Formula & Space group & System & Functional & Remark & Result & experiment \\
\hline
ScIr2Ga4 & R-3m & - & rVV10 & - & V/N 16.9 Å³ per atom & - \\
Ag$_2$ZnIn$_2$Se$_4$S & Cm & - & r2SCAN & - & V/N 26.2 Å³ per atom & - \\
Pd$_3$AgCu$_2$ & P$\bar{3}$m1 & +1.2% shear strain between [11-20] and [0001] & r2SCAN & - & wavenumber of the lowest-lying optical phonon at the Brillouin zone centre (negative if imaginary) 47.84 cm⁻¹ & - \\
bcc Ba & - & -1.5% biaxial strain in the (001) plane & HSE06 & - & V/N 66.2 Å³ per atom & unstrained Ba (Im-3m): volume = 62.50 Å³/atom (5 K, diffraction) \\
MgZn$_2$SeTe$_2$ & P3m1 & - & PET-OMat-S+D3(BJ) (machine-learned potential) & - & elastic stiffness constant C$_{44}$ 14.92 GPa; Hill-averaged Poisson ratio 0.328; longitudinal sound speed in the polycrystalline material 3.785 km/s; transverse wave speed c$_T$ in a polycrystalline solid 1.916 km/s; Debye temperature (elastic) 211.3 K & - \\
Be2CdHgSe4 & I-4 & - & PBEsol & - & total (electronic + ionic) dielectric constant 12.3 & - \\
Ta$_2$CrIr & P4/mmm & - & SCAN & - & V/N 15.0 Å³ per atom & - \\
ZrRh$_2$Pd & P4/mmm & - & r2SCAN & - & electronic density of states near the Fermi level (within about 0.2 eV) 0.931 states/eV per atom; Fermi velocity averaged over the Fermi surface 3.799 10⁵ m/s; direction-averaged ω$_p$ 5.433 eV; bare in-plane plasma frequency ω$_p$,ab 5.501 eV; unscreened plasma frequency along c 5.294 eV; orientationally averaged ρλ figure of merit 7.980 10⁻¹⁶ Ω m² & - \\
MgHgZn$_2$Te$_4$ & P3m1 & -3% biaxial strain in the (0001) plane, other dimensions held & r2SCAN & - & wavenumber of the lowest-lying optical phonon at the Brillouin zone centre (negative if imaginary) 20.58 cm⁻¹ & - \\
Ti$_2$WAl$_3$ & Cmmm & - & HSE06 & - & formation energy from the elements -0.31 eV atom⁻¹ & - \\
BaAu$_2$SnSe$_4$ & I222 & - & PBEsol & - & formation energy from the elements -0.68 eV atom⁻¹ & - \\
Ca$_4$GeTe$_5$ & I4/mmm & - & PBEsol & - & formation energy from the elements -1.32 eV atom⁻¹ & - \\
VRu$_2$ & Immm & +0.8% biaxial strain in the (100) plane & r2SCAN & - & unit-cell edge length a 2.691 Å; b lattice parameter 3.705 Å; cell length c 8.193 Å; crystal density 10.29 g/cm^3; average nearest-neighbour interatomic distance 2.655 Å; minimum first-shell distance around Ru 2.655 Å & - \\
SrMgCuSi2 & I-4m2 & on the lattice of SrMgAuSi2 & HISS+SOC & - & electronic density of states near the Fermi level (within about 0.2 eV) 0.182 states/eV per atom & - \\
MgZn4S3Te2 & Imm2 & on the lattice of CdZn4S3Te2 & r2SCAN & - & wavenumber of the lowest-lying optical phonon at the Brillouin zone centre (negative if imaginary) 42.96 cm⁻¹ & - \\
beta-V$_2$O$_5$ & P2$_1$/m & - & r2SCAN+D3(BJ) & - & V/N 11.2 Å³ per atom & V2O5 (Pmmn): volume = 12.80 Å³/atom (292 K, diffraction) \\
Na$_2$Ge$_2$O$_5$ & C2/m & - & MACE-MPA-0 (machine-learned potential) & without LO-TO splitting & ω$_{max}$(Γ) 828 cm⁻¹ & - \\
AgBS$_2$ & C2/c & -2% biaxial strain in the (001) plane & rVV10 & - & ΔE vs. the undeformed cell 4.548 meV per atom; mean in-plane stress σ$_∥$ (positive = tensile) -1.877 GPa & - \\
FrBe2BO3F2 & R32 & -2% biaxial strain in the (0001) plane & DD-r2SCANH & - & calculated VBM–CBM gap 9.79 eV & - \\
Cs2LiBiCl6 & Fm-3m & - & r2SCAN & without LO-TO splitting & ω$_{max}$(Γ) 274 cm⁻¹ & - \\
MnSi$_2$ & P4/mmm & - & OFR2 & - & electronic density of states near the Fermi level (within about 0.2 eV) 0.565 states/eV per atom; Fermi velocity averaged over the Fermi surface 2.216 10⁵ m/s; spin polarization around the Fermi energy -67.50 %; largest single-site spin moment (m$_{max}$) 0.682 μ_B & - \\
Ni$_2$GeO$_4$ & Fd$\bar{3}$m & - & PBEsol0 & - & calculated VBM–CBM gap 4.54 eV & - \\
MgZn$_4$S$_2$Se$_3$ & R3m & - & HSE06 & - & calculated VBM–CBM gap 2.56 eV & - \\
Ti$_3$Zn$_2$Ga & P4/mmm & - & LAK & - & V/N 15.9 Å³ per atom & - \\